First-principles data

HSE06@PBE gives B3N2P [Amm2] a calculated minimum direct energy gap of 1.497 eV.
PBE0 predicts that Cd4Te3Se [P-43m] (using the Hg4Te3Se cell parameters) has a calculated minimum direct energy gap of 2.032 eV.
r2SCAN+D3(BJ) predicts that In2GeSiO7 [Cm] has a calculated minimum direct energy gap of 3.196 eV.
PBE gives Cu2GeS3 [Cc] (on the lattice of Cu2GeSe3) (remark: doubtful: the gap is so narrow that the bands may be crossed or inverted) a calculated minimum direct energy gap of 0.137 eV. Experimentally, unstrained Cu2GeS3 (Cc) has a band gap of 1.59 eV (exciton photoluminescence).
PBEsol+D3(BJ) predicts that Sn4SSe7 [Pm] has a calculated minimum direct energy gap of 0.689 eV.
HSE06 predicts that TiO2 [P3221] (+0.8% uniaxial strain along [1-100]) has a calculated minimum direct energy gap of 5.128 eV. When unstrained TiO2 (anatase, I41/amd) is measured, the smallest direct gap is 3.5 eV.
PBE0@PBE predicts that Cd2SnMgO4 [Pmm2] (-1.6% equibiaxial strain in (001)) has a calculated minimum direct energy gap of 3.208 eV.
PBEsol predicts that Ce2HfO6 [Immm] has a calculated minimum direct energy gap of 2.022 eV.
GW (G0W0@PBE) predicts that cubic lanthanum aluminum oxide (ε = +2% along [110], all other strain components zero) has a calculated minimum direct energy gap of 4.729 eV. Experiment gives unstrained LaAlO3 (perovskite, R-3c) a band gap of 5.6 eV.
r2SCAN gives In2AlN3 [Immm] a calculated minimum direct energy gap of 1.719 eV.
PBEsol predicts that KBe2BO3F2 [R32] (relaxed from the R32 structure) has a calculated minimum direct energy gap of 6.232 eV. In the lab, it shows an optical gap of 9.7 eV (7 K, lowest).
GW (G0W0@LDA) gives InAlSb2 [P-4m2] a calculated minimum direct energy gap of 1.278 eV.
GW (G0W0@PBE) predicts that rock-salt PbSe [Fm-3m] (at 2 GPa) has a calculated minimum direct energy gap of 0.608 eV. Measurements on PbSe (rocksalt, Fm-3m) at ambient pressure find a smallest direct gap of 0.29 eV (300 K).
HSE06 predicts that In3GaAs4 [P-43m] (+0.8% uniaxial strain along [111]) has a calculated minimum direct energy gap of 0.280 eV. Measurements on unstrained In3GaAs4 (alloy, F-43m) find a band gap of 0.57 eV (13 K, photoluminescence).
LDA gives h-boron nitride (+2% equibiaxial strain in (0001)) a calculated minimum direct energy gap of 3.249 eV. As measured, BN (hexagonal (layered), P63/mmc) has a smallest direct gap of 6.42 eV (film, 300 K, photocurrent excitation spectroscopy).
r2SCAN gives In2Ga2SSe3 [P3m1] (at 0.5 GPa) a calculated minimum direct energy gap of 1.062 eV.